Calculations on epsilon-InSe in P-6m2 with optB86b-vdW yield an energy relative to the R3m structure of 0.34 meV/atom.
With r²SCAN, we obtain for a two-dimensional (2D) nanosheet of GaTe (gallium telluride) an ionization potential of 5.51 eV.
Calculations on the scandium lutetium aluminum oxide ScLu2AlO6 in R3 with WC yield a computed smallest direct gap of 4.496 eV.
With PBEsol+D3(BJ), we obtain for Sn2SSe2Te in P3m1 (+2% equibiaxial strain in (0001)) a density of states within about 0.2 eV of the Fermi level of 0.226 states/eV per atom.
Calculations on the indium scandium gallium oxide In2ScGaO6 in R3 (-2.4% axial strain in the [11-20] direction) with PET-OMat-S (machine-learned potential) yield an energy relative to the unstrained cell of 4.216 meV/atom and a uniaxial stress, positive in tension of -4.528 GPa.
With MACE-MPA-0 (machine-learned potential), we obtain for the copper gallium aluminum oxide Cu2GaAlO4 in P-3m1 a shear modulus (Hill average) of 64.23 GPa, a Young's modulus (Hill average) of 168.8 GPa, an elastic constant C11 of 232.9 GPa, an elastic constant C12 of 79.46 GPa, an elastic constant C13 of 86.82 GPa and an elastic constant C33 of 445.0 GPa.
With r²SCAN, we obtain for Ge2CO6 in C222 a computed band gap of 4.09 eV.
With GGA-PBEsol, we obtain for La2SbO2 in I4/mmm a volume of 22.2 Å³ per atom.
With PET-OMAD-S (machine-learned potential), we obtain for intermetallic Ca2AgSn in Amm2 (-0.8% axial strain in the [001] direction) a volume of 27.0 Å³ per atom.
Calculations on wurtzite gallium phosphide (+1.5% strain along the [1-100] axis, no transverse cell relaxation) with WC yield a hole mass (harmonic mean over directions) of 0.251 m_e. In experiments on unstrained GaP (F-43m), the hole mass is 0.6 m_e (weighted average).
Calculations on Al2NP in P3m1 (-1.2% axial strain in the [1-100] direction) with PW91 yield a volume of 15.4 Å³ per atom.
Calculations on ordered W0.5Mo0.5Se2 in P-6m2 (+2.4% (0001) biaxial strain, out-of-plane dimension fixed) with PBE+D3(BJ) yield a mean electron mass of 0.73 electron masses.
Calculations on Rb2Te (rubidium telluride) in P6_3/mmc with vdW-DF-cx yield a mean electron mass of 0.23 electron masses.
Calculations on Ca2AsCl in P3m1 with GGA-PBEsol yield a shear modulus (Hill average) of 10.50 GPa, a Young's modulus (Hill average) of 28.71 GPa, an elastic constant C11 of 61.81 GPa, an elastic constant C12 of 21.42 GPa and an elastic constant C13 of 23.18 GPa.
Calculations on the nickel zinc oxide NiZnO2 in Cm with GGA-PBE (remark: doubtful: it includes the strain energy of another functional's geometry) yield an energy of formation of -0.97 eV per atom.
Calculations on BaSrTi2O6 (BST50) in P4/mmm (+1.5% equibiaxial strain in (001)) with optB88-vdW yield a computed smallest direct gap of 1.956 eV. Experiment gives BaSrTi2O6 (alloy, Pm-3m) a smallest direct gap of 3.96 eV (film, optical transmittance).